## Co2Pt (space group P-3m1), -1% biaxial strain in the (0001) plane
r²SCAN-L results
density of states N(E) averaged over approximately E_F ± 0.2 eV: 0.800 states/eV per atom
Fermi velocity averaged over the Fermi surface: 4.122 10⁵ m/s
spin polarization ratio near the Fermi energy: -60.35 %
largest local magnetic moment (spin contribution): 1.833 μ_B
average in-plane normal stress (+ tensile, − compressive): -4.691 GPa

## PbSi7C2 (space group Imm2)
rMS-RPBEl results
density of states N(E) averaged over approximately E_F ± 0.2 eV: 0.211 states/eV per atom

## Ba₂SrFeO₆ (space group Fm3̄m, cubic)
r2SCAN results
density of states N(E) averaged over approximately E_F ± 0.2 eV: 0.455 states/eV per atom
spin polarization ratio near the Fermi energy: -99.97 %
G_H: 42.74 GPa
isotropic Young's modulus in the Voigt–Reuss–Hill (VRH) scheme: 113.8 GPa
c11: 221.8 GPa
c12: 58.21 GPa

## Y₂ZrC₃ (space group P3̄m1, trigonal), fixed Y₂ZrN₃ cell
HSE06 results
density of states N(E) averaged over approximately E_F ± 0.2 eV: 0.401 states/eV per atom

## Hf3S3Se2Te (space group P3m1)
optB88-vdW results
density of states N(E) averaged over approximately E_F ± 0.2 eV: 0.170 states/eV per atom

## Mo₇Ni (space group P2/m, monoclinic)
r2SCAN results
density of states N(E) averaged over approximately E_F ± 0.2 eV: 0.797 states/eV per atom

## ordered Si₀.₅Ge₀.₁₂₅Sn₀.₃₇₅ (space group P3m1, trigonal), under biaxial strain of -1.6% in the (0001) plane
PBEsol results
density of states N(E) averaged over approximately E_F ± 0.2 eV: 0.039 states/eV per atom
E_strained − E_unstrained: 6.462 meV/atom
average in-plane normal stress (+ tensile, − compressive): -2.517 GPa

## δ-HfN
SOGGA11 results
density of states N(E) averaged over approximately E_F ± 0.2 eV: 0.299 states/eV per atom
Fermi velocity averaged over the Fermi surface: 10.93 10⁵ m/s
G_H: 189.1 GPa
isotropic Young's modulus in the Voigt–Reuss–Hill (VRH) scheme: 463.9 GPa
Poisson's ratio from the Hill-averaged bulk and shear moduli: 0.227
aggregate compressional wave velocity V_P: 6.220 km/s
experiment: shear modulus 202 GPa (cubic), Young's modulus 498 GPa (rock salt, orientation average from single-crystal elastic constants), Poisson's ratio 0.28 (sound velocity)

## PdCuZn₄ (space group C2/m, monoclinic)
LDA results
density of states N(E) averaged over approximately E_F ± 0.2 eV: 0.278 states/eV per atom

## ordered Sr₀.₅Ca₀.₅Co₂O₂ (space group I422, tetragonal)
r2SCAN results
density of states N(E) averaged over approximately E_F ± 0.2 eV: 0.522 states/eV per atom
spin polarization ratio near the Fermi energy: -92.63 %
largest local magnetic moment (spin contribution): 1.859 μ_B

## Ir₂NiCu₂Al₅ (space group Cm, monoclinic)
LDA results
density of states N(E) averaged over approximately E_F ± 0.2 eV: 0.403 states/eV per atom

## V9Cu (space group Cmmm)
AM05 results
density of states N(E) averaged over approximately E_F ± 0.2 eV: 1.483 states/eV per atom

## Fe₄Ni₂GaPb (space group P4̄m2, tetragonal)
PBEsol results
density of states N(E) averaged over approximately E_F ± 0.2 eV: 0.730 states/eV per atom
spin polarization ratio near the Fermi energy: -32.14 %
largest local magnetic moment (spin contribution): 2.651 μ_B

## FeNiAl₂ (space group P4/mmm, tetragonal)
HSE12 results
density of states N(E) averaged over approximately E_F ± 0.2 eV: 0.207 states/eV per atom
Fermi velocity averaged over the Fermi surface: 7.526 10⁵ m/s

## Ba₂CuPd₃Zn₄ (space group C222, orthorhombic)
rVV10 results
density of states N(E) averaged over approximately E_F ± 0.2 eV: 0.466 states/eV per atom

## LiMgIr₄Sn₄ (space group Pmm2, orthorhombic), (001) plane strained biaxially by +1.5%, remaining dimensions unchanged
mTASK results
density of states N(E) averaged over approximately E_F ± 0.2 eV: 0.371 states/eV per atom

## NbAg₃ (space group P4/nmm, tetragonal)
revTPSS results
density of states N(E) averaged over approximately E_F ± 0.2 eV: 0.509 states/eV per atom

## Ca₂Ni₄AgP₃ (space group P4̄m2, tetragonal)
PBEsol results
remark: doubtful
density of states N(E) averaged over approximately E_F ± 0.2 eV: 0.500 states/eV per atom

## AgSnSb (space group P3m1, trigonal), under biaxial strain of -0.5% in the (0001) plane
HSE12s results
density of states N(E) averaged over approximately E_F ± 0.2 eV: 0.355 states/eV per atom
Fermi velocity averaged over the Fermi surface: 9.261 10⁵ m/s

## TiNi₂Zn₃ (space group P4/mmm, tetragonal)
r²SCAN-L results
density of states N(E) averaged over approximately E_F ± 0.2 eV: 0.711 states/eV per atom

## Pt₄GeTe₅ (space group R3̄m, rhombohedral)
LDA results
density of states N(E) averaged over approximately E_F ± 0.2 eV: 0.486 states/eV per atom

## Sc₅SnTe₄ (space group I4/m, tetragonal)
WC results
density of states N(E) averaged over approximately E_F ± 0.2 eV: 0.628 states/eV per atom

## Zr₃NiGe₂Si₂ (space group Pmm2, orthorhombic), P = 10 GPa
PBEsol results
density of states N(E) averaged over approximately E_F ± 0.2 eV: 0.381 states/eV per atom

## Cr₅Ir (space group P4/mmm, tetragonal), under biaxial strain of -3% in the (100) plane
PBEsol results
density of states N(E) averaged over approximately E_F ± 0.2 eV: 1.065 states/eV per atom
largest local magnetic moment (spin contribution): 0.001 μ_B
E_strained − E_unstrained: 37.62 meV/atom
average in-plane normal stress (+ tensile, − compressive): -17.07 GPa

## LiInGe (space group F4̄3m, cubic), fixed LiInSn cell
WC+SOC results
density of states N(E) averaged over approximately E_F ± 0.2 eV: 0.103 states/eV per atom

## Co₅GaAs (space group P4/mmm, tetragonal)
WC results
density of states N(E) averaged over approximately E_F ± 0.2 eV: 1.220 states/eV per atom
spin polarization ratio near the Fermi energy: -58.25 %
largest local magnetic moment (spin contribution): 1.634 μ_B

## Ti₂ZrSe₅Te (space group P3m1, trigonal), under biaxial strain of +1.5% in the (0001) plane
LDA results
remark: doubtful: the average over energy may be far from the value at the Fermi level itself, and can even change the other way
density of states N(E) averaged over approximately E_F ± 0.2 eV: 0.281 states/eV per atom

## PdZn4 (space group Immm), on the lattice of PdCu4
BEEF-vdW results
density of states N(E) averaged over approximately E_F ± 0.2 eV: 0.288 states/eV per atom

## NbRu2Co (space group Pmm2)
PBEsol results
density of states N(E) averaged over approximately E_F ± 0.2 eV: 1.098 states/eV per atom

## TlFeSe2 (space group C2/m), -3% uniaxial strain along [010]
LDA results
remark: not the ground state; doubtful
density of states N(E) averaged over approximately E_F ± 0.2 eV: 0.702 states/eV per atom

## Ag₂Te₂Se (space group C2/m, monoclinic), (001) plane strained biaxially by -4.5%, remaining dimensions unchanged
HSE06 results
density of states N(E) averaged over approximately E_F ± 0.2 eV: 0.331 states/eV per atom

## HfZrCuAgSn₄ (space group Pmm2, orthorhombic)
r2SCAN results
density of states N(E) averaged over approximately E_F ± 0.2 eV: 0.462 states/eV per atom